DFT results

[r2SCAN] Sr2HgF6 (P-62m): magnetization M = 0.00 μB/atom
[r2SCAN] cubic Zr6Cu16Al7 (#225): density = 6.97 g/cm3, energy relative to competing phases = -35 meV per atom, cohesive energy Ec = 4.58 eV/atom, electronic density of states at the Fermi level N(EF) = 0.39 per eV per atom
[PBE] rhombohedral KTbSe2 (#166): formation energy per atom = -1.77 eV/atom
[r2SCAN+U] cubic La2BeNiO6 (#225): magnetization M = 0.00 μB/atom
[r2SCAN] hexagonal AuNbSe2 (#194): density = 8.68 g/cm3, cohesive energy Ec = 4.42 eV/atom, electronic density of states at the Fermi level N(EF) = 0.10 per eV per atom
[HSE06] Hg6Si2O7 (C2/m): calculated electronic band gap = 2.36 eV
[r2SCAN+rVV10] orthorhombic BaYAgSe3 (#63): formation energy per atom = -1.82 eV/atom
[HSE06] cubic Lu2ZnO4 (#227): calculated electronic band gap = 4.15 eV
[PBE] cubic NdIrSi (#198): formation energy per atom = -0.94 eV/atom
[r2SCAN+rVV10] orthorhombic Y2TcO4 (#64): magnetization M = 0.00 μB/atom
[r2SCAN+rVV10 with independent particles and HSE06's gap, at 2000 nm] rhombohedral KTl2Ag3S3 (#167), gap: HSE06, wavelength: 2000, thickness: 500: real part of the refractive index at 2000 nm (provided the direct gap exceeds the photon energy) = 2.90, birefringence Δn at 2000 nm for a photon energy below the direct gap = 0.206
[PBE] hexagonal WO3 (P6/mmm): volume = 15.3 Å³ per atom [measured: volume 14.99 Å³/atom (diffraction)]